* YRbS2 (R-3m): HSE calculated min. direct gap 3.989 eV
* TaV2SiC4 (P3m1), at 4.5 GPa: r²SCAN lattice parameter along the a axis 3.163 angstrom, unit-cell edge length c 10.62 angstrom, density 6.478 g/cc, avg. NN distance r_NN 1.919 angstrom, avg. NN distance at the V site (4 neighbors) 1.939 angstrom
* ZnNaK2F6 (I4/m): PET-MAD-S 1.6 (machine-learned potential) (remark: doubtful; without LO-TO splitting) maximum zone-center phonon frequency (no LO-TO splitting) 503 cm^-1
* Zr2Se (P63/mmc): PET-MAD-S 1.6 (machine-learned potential) atomic volume 22.1 Å³ per atom; vs observed: Zr2Se (Pnnm): volume 19.98 Å³/atom (diffraction)
* PdKNaC2 (P3m1): LDA (remark: doubtful) static relative permittivity 12.0
* SnO (Pmn2_1): LDA lowest zone-centre optic mode frequency (negative when imaginary) 100.2 cm^-1
* 3R-NbSe2 (R3m), -1% biaxial strain in the (0001) plane: r2SCAN+D3(BJ) (remark: without LO-TO splitting) maximum zone-center phonon frequency (no LO-TO splitting) 290 cm^-1
* InSbTe4 (C2/m): GGA-PBEsol atomic volume 30.0 Å³ per atom
* SnSc (Cmcm): GGA-PBEsol density of states N(E) averaged over approximately E_F ± 0.2 eV 0.590 states/eV per atom, Fermi-surface average of v_F 4.253 10⁵ m/s
* Ge6SSe4Te (P3m1): GGA-PBEsol (remark: doubtful: the gap is so narrow that the bands may be inverted) hole eff. mass (directional harmonic avg.) 0.331 mₑ
* Sn2Si3C3 (Pm), under biaxial strain of +0.5% in the (100) plane: v2-sregTM calculated band gap E_g 0.00 eV
* Sr8Co3Ru (Pm-3m), on the lattice of Sr8RuIr3: GGA-PBEsol lowest zone-centre optic mode frequency (negative when imaginary) -45.24 cm^-1